DFT results

With HSE06, we obtain for KCuThSe2S in #63 a computed bandgap of 2.57 eV. Calculations on SrIrO3 in #63 with r2SCAN yield a computed bandgap of 0.00 eV. As measured, SrIrO3 (Pnma) has a band gap of 0 eV (a metal, no gap).